Computed values

monoclinic HgGeZn2Te4 (C2/m, No. 12), keeping the HgSnZn2Te4 lattice; PBEsol; calculated energy gap 0.00 eV
hexagonal strontium oxide (SrO) (P6_3/mmc, No. 194), +2% biaxial (11-20) strain at constant perpendicular cell length; LDA (remark: doubtful); conduction-band effective mass 0.70 m₀; vs expt.: unstrained SrO (Fm-3m): electron mass = 0.77 m_e (polaron, Hall mobility)
orthorhombic tantalum niobium vanadium nitride (TaNb2VN4) (Pmm2, No. 25), (001) biaxial strain, ε = +2%; PET-OMAD-S+D3(BJ) (machine-learned potential); elastic strain energy 17.03 meV atom⁻¹; average in-plane stress (tensile positive) 13.48 GPa
rhombohedral cadmium indium sulfide (CdIn2S4) (R-3m, No. 166); rev-vdW-DF2; average volume per atom 21.9 Å3/atom; vs expt.: CdIn2S4 (Fd-3m): volume = 22.48 Å³/atom (diffraction)
monoclinic Ba2Si3O8 (P2_1, No. 4), (001) biaxial strain, ε = -0.75%; GW (G0W0 from PBEsol); calculated lowest direct bandgap 6.744 eV
tetragonal FePt6Ni intermetallic (P4/mmm, No. 123); PBEsol; unit-cell edge length a 3.840 Å; length of lattice vector c 7.655 Å; ρ_calc 18.90 g/cm3; average distance from each atom to its closest neighbor 2.709 Å; shortest center-to-vertex distance in the Fe coordination polyhedron 2.708 Å; distance from Fe to its farthest first-shell neighbor 2.715 Å
hexagonal Hf2N2Se (P6_3/mmc, No. 194); PBEsol; harmonic average of the effective mass of holes over crystal directions 0.392 m₀
triclinic zirconium titanium boride (ZrTi3B2) (P-1, No. 2), (100) biaxial strain, ε = +0.75%; PBEsol; density of states within about 0.4 eV of the Fermi energy 0.782 states/eV per atom; elastic strain energy 1.567 meV atom⁻¹; average in-plane stress (tensile positive) 2.393 GPa
hexagonal Sc3Co2Al4 intermetallic (P-6, No. 174), spin-polarized, FM; LDA; calculated energy gap 0.00 eV
tetragonal barium cobalt gold nitride (Ba2CoAuN) (P4/mmm, No. 123); PET-OMat-S (machine-learned potential); lowest zone-centre optic mode frequency (negative when imaginary) 44.98 1/cm
orthorhombic SrSnO3 (Pnma, No. 62), [001]–[010] shear strain: +3.6%; r2SCAN; calculated energy gap 2.60 eV; vs expt.: unstrained SrSnO3 (orthorhombic, Pnma): optical gap = 3.88 eV (powder, UV-Vis reflectance)
rhombohedral sodium aluminum sulfide (NaAlS2) (R-3m, No. 166); r2SCAN; E_f -1.13 eV/atom
monoclinic Ag2CO3; LAK; calculated energy gap 1.04 eV; vs expt.: band gap = 2.5 eV (monoclinic)
orthorhombic Mn5Au intermetallic (Cmmm, No. 65); optB86b-vdW; calculated energy gap 0.00 eV
trigonal cadmium mercury zinc sulfide (Cd2Hg3ZnS6) (P3m1, No. 156); PBEsol (remark: without LO-TO splitting); highest-frequency Γ mode without LO–TO splitting 316 1/cm
trigonal Ga3Se2S (P3m1, No. 156), at 4 gigapascals; rev-vdW-DF2; average volume per atom 21.6 Å3/atom